Computed values

Ba2HFCl2 (P-4m2) by GGA-PBEsol => volume 22.3 Å³ per atom
LaRh3Al2 (P6/mmm) by GGA-PBEsol => volume 17.1 Å³ per atom
HgZnSe2 (P-4m2), at 6 GPa by PET-MAD-S 1.6+D3(BJ) (machine-learned potential) => volume 23.4 Å³ per atom
SrNi$_{2}$Sb$_{2}$ (P-3m1) by HSE12s => volume 23.2 Å³ per atom
Nb3Au2 (I4/mmm), +1.5% uniaxial strain along [100] by BLYP => volume 18.9 Å³ per atom; vs experimental value: unstrained Nb3Au2 (I4/mmm): volume 17.34 Å³/atom (diffraction)
Pd$_{2}$PtSn (P4/mmm), (001) in-plane biaxial strain of -4.5% by MACE-MPA-0 (machine-learned potential) => volume 16.1 Å³ per atom
TiPt2Se5Te (Cm) by BEEF-vdW => volume 25.8 Å³ per atom
calcium dichloride (Fm-3m) by r²SCAN => volume 25.0 Å³ per atom; vs experimental value: CaCl2 (Pnnm): volume 28.09 Å³/atom (diffraction)